DFT results

* AgAu2Zr5Hf in Fmm2, +1.5% biaxial strain in the (001) plane: r²SCAN length of lattice vector a 4.700 Å, unit cell dimension b 14.07 Å, lattice parameter c 11.55 Å, ρ 9.882 g/cm³, average nearest-neighbor distance ⟨d_NN⟩ 2.957 Å, smallest first-neighbour distance of silver 2.963 Å
* PtSnS4 in P2/m: LDA electron effective mass m* 0.46 m₀
* K2MgZrO4 in F-43m: GGA-PBE V/N 22.4 Å^3/atom
* Sc3B5N8 in Pmm2: vdW-DF-cx theoretical band gap E_g 0.31 eV
* Cs3NbO8 in I-42m: SevenNet-l3i5 (machine-learned potential) V/N 20.4 Å^3/atom
* CdZn3Se4 in Pmm2: GGA-PBE electron effective mass m* 0.08 m₀
* CdV2Sc2Mg in Cmmm: LAK DOS within ~0.2 eV of E_F 0.522 states/eV per atom
* Ti2CaSrO6 in Cmmm, -1% biaxial strain in the (001) plane: r²SCAN strain energy 2.378 meV atom⁻¹, average in-plane stress (σ_xx + σ_yy)/2 (tensile > 0) -3.337 GPa
* VTi3Si3Ge in Pm, +1% biaxial strain in the (010) plane: GGA-PBEsol V/N 14.3 Å^3/atom
* antiperovskite GaFe3C: PET-OMat-S (machine-learned potential) Voigt–Reuss–Hill shear modulus 116.8 GPa, E_VRH 293.3 GPa, single-crystal elastic constant C11 416.3 GPa, single-crystal elastic constant C12 92.43 GPa, single-crystal elastic constant C44 93.61 GPa, polycrystalline Poisson's ratio ν (Hill average) 0.256
* SrK2H2Br2 in P4/mmm, at 4 GPa: r2SCAN+D3(BJ) theoretical E_g^dir 3.235 eV
* B6N5As in Cm: PBE+D3(BJ) average distance from the As site to its 3 nearest neighbors 2.031 Å
* CdZnSi2O6 in R3: GGA-PBEsol (remark: doubtful) hole effective mass (harmonic mean over directions) 2.041 m₀
* Pb2CGe in P3m1: r²SCAN lowest optical phonon frequency at Γ (imaginary shown as negative) 32.65 1/cm
* LuInGa2O6 in P-3m1: GGA-PBEsol V/N 11.6 Å^3/atom
* Sn2ZnMgO6 in R3, +1.2% biaxial strain in the (0001) plane: SevenNet-0 (machine-learned potential) V/N 12.0 Å^3/atom
* GaAl2Sb2As in P3m1: PBE+D3(BJ) V/N 27.2 Å^3/atom
* diamond (carbon): WC polycrystalline Poisson's ratio ν (Hill average) 0.079, empirically predicted hardness H_V 79.74 GPa, polycrystalline longitudinal elastic wave velocity v_l 18.03 km s⁻¹, polycrystalline shear wave velocity 12.19 km s⁻¹, θ_D from the mean sound velocity 2229 K [experiment: Poisson's ratio = 0.07 (diamond, CVD), Knoop hardness = 7000 kgf/mm² (diamond, 298 K), longitudinal speed of sound = 18.3 km/s (diamond), transverse speed of sound = 12.3 km/s (diamond, derived from measured elastic constants), Debye temperature = 1860 K (diamond, approximate value)]
* SnHfMg4O8 in P2/m: MACE-MPA-0 (machine-learned potential) E_f -2.76 eV/atom
* LaIn3 in Pm-3m: GGA-PBEsol (remark: doubtful) Fermi velocity averaged over the Fermi surface 5.798 10⁵ m/s
* PdNiGe2 in Pmc21, -3% biaxial strain in the (001) plane: r²SCAN DOS within ~0.2 eV of E_F 0.276 states/eV per atom, strain energy 13.62 meV atom⁻¹, average in-plane stress (σ_xx + σ_yy)/2 (tensile > 0) -4.574 GPa
* TaZr2HfSi4 in Pmmm: GGA-PBEsol DOS within ~0.2 eV of E_F 0.499 states/eV per atom
* MnSiN2 (manganese silicon nitride) in Pna21: GGA-PBEsol length of lattice vector a 5.161 Å, unit cell dimension b 6.333 Å, lattice parameter c 5.080 Å, ρ 4.441 g/cm³, average nearest-neighbor distance ⟨d_NN⟩ 1.818 Å, smallest first-neighbour distance of manganese 2.042 Å [experiment: a = 5.271, b = 6.521, c = 5.071 Å (diffraction, on the paper's own axes), density = 4.22 g/cm³ (β-NaFeO2 type, directly measured, not X-ray)]
* Hg3Ag7HfCa in Pm: GGA-PBEsol Ag-site bond distance averaged over the first neighbor shell 2.946 Å